{"formula": "monoclinic Ag1 Cu1 S4 Sb2", "sg": "P2_1/m", "xc": "r²SCAN", "magnetic moment [Bohr magnetons per atom]": 0.0}
{"formula": "HgHfV2O8", "sg": "I-4", "xc": "r2SCAN+U", "bulk elastic modulus [GPa]": 166}
{"formula": "monoclinic Nb2 Ti1", "sg": "P2_1/m", "case": "(610) surface", "xc": "r2SCAN+rVV10", "workfunction [eV]": 4.6}
{"formula": "trigonal C1 N1 Sc3", "sg": "P3m1", "xc": "r²SCAN", "magnetic moment [Bohr magnetons per atom]": 0.0}
{"formula": "triclinic Cr2 O7 Ti2", "sg": "P-1", "xc": "r2SCAN+U, with HSE06's ε∞", "static k value": 20}
{"formula": "tetragonal Mg2 Si1 Te4", "sg": "I-4", "xc": "r2SCAN with the gap of HSE06, with independent particles", "thin-film extinction coefficient (k) at λ = 248 nm": 1.65, "refractive index n of the film at 248 nm": 2.91}
{"formula": "tetragonal Ca1 Mg1 S8 Tm5", "sg": "P4_2/mmc", "xc": "r²SCAN", "ΔHf [eV atom⁻¹]": -2.3}
{"formula": "tetragonal B2 Hf2 Re1", "sg": "P4/mbm", "case": "start: r²SCAN", "xc": "G0W0@r2SCAN", "G0W0 electron lifetime at 2 eV [fs]": 17.4, "G₀W₀ IMFP for 2 eV electrons [nm]": 6.9, "G0W0 hole lifetime at 2 eV [fs]": 7.7, "inelastic mean free path (IMFP) of 2 eV holes from G₀W₀ [nm]": 2.0, "G₀W₀ IMFP for 5 eV electrons [nm]": 1.5}
{"formula": "YB4", "sg": "P4/mbm", "experiment": "bulk modulus = 185 GPa (powder, high-pressure X-ray diffraction)", "xc": "r²SCAN", "bulk elastic modulus [GPa]": 183}
{"formula": "rhombohedral Al3 Ga5 O16 Zn4", "sg": "R-3m", "case": "wavelength: 213, thickness: 1000, diameter: 30, bias: 2, gap: HSE06, bands: semilocal", "xc": "AMSET (on r2SCAN's bands)", "μn (photodiode) [cm² V⁻¹ s⁻¹]": 276.8, "mobility μp of holes in the photodiode material [cm² V⁻¹ s⁻¹]": 20.0}
{"formula": "rhombohedral Al2 Gd1 La1 O6", "sg": "R32", "xc": "HSE", "calculated minimum direct energy gap [eV]": 5.89, "calculated Eg (with SOC) [eV]": 5.71}
{"formula": "monoclinic Ir2 O1 Sc6", "sg": "P2_1/c", "xc": "r²SCAN", "ΔHf [eV atom⁻¹]": -1.3}
{"formula": "cubic S2 Si1", "sg": "I2_13", "xc": "r²SCAN", "bulk elastic modulus [GPa]": 13}
{"formula": "fluorite-type ScH2", "sg": "Fm-3m", "experiment": "volume = 9.12 Å³/atom (diffraction)", "xc": "r²SCAN", "mean atomic volume [Å³ per atom]": 9}
{"formula": "orthorhombic Cu1 Se3 Tl1 Zr1", "sg": "Cmcm", "case": "temperature: 600, bands: hse06, carriers: electrons, doping: 19", "xc": "r2SCAN's bands fitted to HSE06's (with spin-orbit coupling)", "Eg of the adopted band structure in HSE06 with spin-orbit interaction [eV]": 0.98}
{"formula": "cubic N8 Nb1 Zr7", "sg": "Fm-3m", "xc": "r²SCAN", "elastic shear modulus [GPa]": 157, "Young's modulus [GPa]": 394}